DFT results

PaGeV₂O₈ [#35] by r2SCAN with spin–orbit coupling => total spin magnetisation (μ₀M_spin) 0.09 T
EuZr(BO3)2 [R-3] by r2SCAN with spin–orbit coupling => total spin magnetisation (μ₀M_spin) 0.67 T
MnFeSb [F-43m] by r2SCAN with spin–orbit coupling => total spin magnetisation (μ₀M_spin) 0.44 T
Cr₄GaZnSe₈ [#216] by r2SCAN with spin–orbit coupling => total spin magnetisation (μ₀M_spin) 0.50 T
GaRhRuFe [#216] by r2SCAN with spin–orbit coupling => total spin magnetisation (μ₀M_spin) 0.91 T
FeMnHf₂ [#225] by r2SCAN with spin–orbit coupling => total spin magnetisation (μ₀M_spin) 0.66 T
C15 ZrFe2 [Fd-3m] by r2SCAN with spin–orbit coupling => total spin magnetisation (μ₀M_spin) 0.93 T; vs experiment: saturation moment per atom = 1.047 μB (4.2 K, saturation magnetization)
NiV₆Si [#200] by r2SCAN with spin–orbit coupling => total spin magnetisation (μ₀M_spin) 0.32 T
CoMnSrP₂ [#119] by r2SCAN with spin–orbit coupling => total spin magnetisation (μ₀M_spin) 0.25 T
Fe₂₁Ta₂B₆ [#225] by r2SCAN with spin–orbit coupling => total spin magnetisation (μ₀M_spin) 1.78 T
V₂Ti [#194] by r2SCAN with spin–orbit coupling => total spin magnetisation (μ₀M_spin) 0.24 T
KVO₅As [#33] by r2SCAN with spin–orbit coupling => total spin magnetisation (μ₀M_spin) 0.10 T
Cr₂MgSe₄ [#227] by r2SCAN with spin–orbit coupling => total spin magnetisation (μ₀M_spin) 0.45 T
V₁₁Ti₂ [#166] by r2SCAN with spin–orbit coupling => total spin magnetisation (μ₀M_spin) 0.09 T
D03 triiron silicide by r2SCAN with spin–orbit coupling => total spin magnetisation (μ₀M_spin) 1.73 T; vs experiment: saturation magnetisation = 1.24 T
ZnRh₂Co [#225] by r2SCAN with spin–orbit coupling => total spin magnetisation (μ₀M_spin) 0.85 T